First-principles data

crystal, symmetry, case, method, remark, result, lab value
ZrK2O3, Pnma, -, r²SCAN, -, cell volume per atom 18 A^3/atom, volume = 18.20 Å³/atom (diffraction)
(113) Ga8CoSm2 surface, P4/mmm, without spin polarization, r²SCAN, -, electron work function 4.0 eV, -
GeSi2S6, C2/c, -, r²SCAN, -, formation enthalpy -0.6 eV/atom, -
ZrAsTe, Immm, -, r²SCAN, -, elastic shear modulus 45 GPa; tensile modulus 112 GPa, -
NaFeO2, Pna21, -, HSE06, -, cell volume per atom 14 A^3/atom, volume = 13.60 Å³/atom (diffraction)
(110) GaO surface, Imm2, -, r²SCAN, -, ionization energy 5.8 eV, -
CoV2F9, P-3m1, (02-21) surface, r²SCAN, -, electron work function 6.3 eV, -
Ca3N2, Ia-3, (111) surface, r²SCAN, -, specific surface energy 0.8 J/m^2, -
BaS4O13, C2/c, -, r²SCAN, -, net magnetization 0.0 Bohr magnetons per atom, -
(110) Heusler InNi2Mg surface, -, without spin polarization, PBEsol, -, electron work function 4.3 eV, -
CuGd3O6, Cmc2_1, -, r2SCAN+U, -, elastic shear modulus 51 GPa; tensile modulus 135 GPa, -
Mn2FeB2, Cmmm, "double counting: fixed, bands: r2scan, kelvin: 600", r2SCAN+DMFT at 600 K with a fixed double counting, -, "spectral weight on magnetic ions normalised to the total at the poorer edge of the DMFT energy gap, assigned 0 if there is no gap or a broad band sets it 0.00 %", -
Al3IrSc4, Pmmm, -, r²SCAN, -, net magnetization 0.0 Bohr magnetons per atom, -
(001) Al3AgAs2Te2 surface, P-4m2, -, r²SCAN, -, ionization energy 4.6 eV, -
Ga2Ni9Mo, P4/mmm, -, r²SCAN, -, volumetric mass density 9.43 g cm⁻³; energy relative to competing phases -1 meV atom⁻¹; E_coh 4.64 eV/atom; N(EF) 0.38 per eV per atom, -
ScNaTe2, R-3m, -, the relaxation of a second structure type (r2SCAN), -, DFT bandgap difference (chalcopyrite minus original structure) 1.34 eV; volume change on transformation to the chalcopyrite structure 33.7 %, -
FeIn(BO3)2, R-3, (01-12) surface, r2SCAN+U, -, specific surface energy 1.1 J/m^2, -
Ag3La5, I4/mcm, -, r²SCAN, -, formation enthalpy -0.2 eV/atom, -
RhPSe, Pbca, -, r²SCAN, -, calculated energy gap 1.1 eV, -
SnCuTi, P6_3mc, -, r²SCAN, -, elastic shear modulus 56 GPa; tensile modulus 142 GPa, -
CaLiAs, Pnma, -, r²SCAN, -, cell volume per atom 20 A^3/atom, -
davidlloydite (Zn3(AsO4)2·4H2O), -, -, r2SCAN+rVV10, -, cell volume per atom 10 A^3/atom, -
Bi2BeTi4, I4/mcm, -, r²SCAN, -, bulk elastic modulus 83 GPa, -
Cr2Sr3O6, I4/mmm, -, r2SCAN+U, the magnetic order is undecided, maximum local magnetic moment 2.30 Bohr magnetons; saturation magnetization 0.00 T; FM stabilisation energy against the most favourable competing order -1 meV per magnetic atom, -